Within PBEsol, fluorite-type MgF2 (Fm-3m) (under 8 GPa pressure) is found to have a calculated E_g of 6.69 eV. As measured, MgF2 (P42/mnm) at ambient pressure has an optical gap of 11.8 eV (single crystal).

GaP (R-3m) (-0.8% biaxial strain in the (10-10) plane) was studied in HSE06@PBE, where its calculated E_g equals 1.47 eV. When unstrained GaP (phase not stated) is measured, the band gap is 2.25 eV (298 K, from conductivity slope or optical absorption edge, not stated which).

B2NP (R3m) (ε_biax = -1% in the (0001) plane) was studied in LDA (remark: doubtful: the gap is so narrow that the bands may be crossed or inverted), where its calculated E_g equals 0.12 eV.

Within optB88-vdW, rhombohedral Al4C3 is found to have a calculated E_g of 1.44 eV. Measurements on it find a band gap of 2.0 eV (approximate value).

Within vdW-DF, BaSrZr2O6 (Fm-3m) (at 8 GPa) is found to have a calculated E_g of 3.42 eV.

Within rSCAN, inverse perovskite Sr3PbO (remark: doubtful: so small a gap may close between the k-points) is found to have a calculated E_g of 0.04 eV.

Within PBEsol, gamma-HMnO2 (P21/c) (remark: doubtful: the k-points may have missed a band edge, or a crossing of bands) is found to have a calculated E_g of 0.66 eV.

Ag2TaNbO6 (R3) (ε_biax = -1% in the (0001) plane) was studied in HSE06@PBE, where its calculated E_g equals 3.87 eV.

Within GLLB-SC, a sheet of Cu2WS4 (+2% biaxial strain in its plane) is found to have a calculated E_g of 2.50 eV.

Within PBEsol, InGaAlN3 (P3m1) (ε_biax = +1.5% in the (0001) plane) is found to have a calculated E_g of 0.79 eV.

Ga7BP8 (Pm) was studied in HSE06@PBE, where its calculated E_g equals 1.77 eV.

Cd3SeTe2 (P3m1) was studied in HSE06@PBE, where its calculated E_g equals 1.07 eV.

Within PBE, AuAg2Bi2 (Cmce) (under 2 GPa pressure) is found to have a calculated E_g of 0.00 eV.

Within PBEsol, In5AlN5P (P3m1) is found to have a calculated E_g of 0.00 eV.

Al8NAs4Sb3 (P3m1) (under 0.5 GPa pressure) was studied in PBEsol, where its calculated E_g equals 0.00 eV.

Mg2SSe (P-4m2) was studied in PBE, where its calculated E_g equals 2.75 eV.

Pd2Au2In3Sn (Amm2) (+1.2% strain applied along the [001] axis) was studied in LDA, where its calculated E_g equals 0.00 eV.

Within r2SCAN, a sheet of W3S5Se is found to have a calculated E_g of 1.88 eV.

Y2CdP2Br2 (R3m) (ε_biax = -0.75% in the (0001) plane) was studied in PBE, where its calculated E_g equals 0.41 eV.

Within PBEsol, Co3Sn2S2 (R-3m) (ε_biax = +1% in the (0001) plane) is found to have a calculated E_g of 0.00 eV. When unstrained Co3Sn2S2 (R-3m) is measured, the band gap is 0 eV (a metal, no gap).

Within GW (G0W0 from PBE), HfSiO4 (Cmmm) is found to have a calculated E_g of 3.76 eV. As measured, HfSiO4 (amorphous) has a band gap of 6.0 eV.

Within PBE0, BaTiO2S (Pmm2) (remark: doubtful: the step to a band edge, which was taken from another method's bands, may not hold here) is found to have a calculated E_g of 3.23 eV.

GaAl3O6 (R3) (-3% strain applied along the [0001] axis) was studied in AM05, where its calculated E_g equals 4.45 eV. Experiment gives GaAl3O6 (alloy, R-3c) a band gap of 7.88 eV (film, XPS energy-loss onset).

Li2HOCl (Pnma) (-1.2% biaxial strain in the (001) plane) was studied in HSE06@PBE, where its calculated E_g equals 6.98 eV.

geikielite (MgTiO3) (R-3) was studied in PBE0, where its calculated E_g equals 6.01 eV. Experiment gives MgTiO3 (R-3) a band gap of 3.7 eV (geikielite).

Within PBE0@PBE, hexagonal Ge2Sb2Te5 (-1% strain applied along the [1-100] axis) is found to have a calculated E_g of 0.95 eV. When unstrained Ge2Sb2Te5 (hexagonal, P-3m1) is measured, the optical gap is 0.5 eV.

Ge2SeTe (Pmn21) was studied in HSE06@PBE, where its calculated E_g equals 0.77 eV.

Within HSE06@PBE, KYSn2O6 (Amm2) (under 2.5 GPa pressure) is found to have a calculated E_g of 3.39 eV.

rock-salt KCl (Fm-3m) (at 8 GPa) was studied in GW (G0W0 from PBE), where its calculated E_g equals 8.88 eV. Measurements on KCl (Fm-3m) at ambient pressure find a band gap of 8.5 eV.

cubic Laves phase NbCr2 (ε_biax = +2.4% in the (001) plane) was studied in PBEsol, where its calculated E_g equals 0.00 eV.

SnO2 (P6222) was studied in r2SCAN, where its calculated E_g equals 2.59 eV. Measurements on SnO2 (P42/mnm) find a band gap of 3.6 eV (300 K, optical).

Within LAK, Tl2CsScF6 (I4/m) is found to have a calculated E_g of 4.44 eV.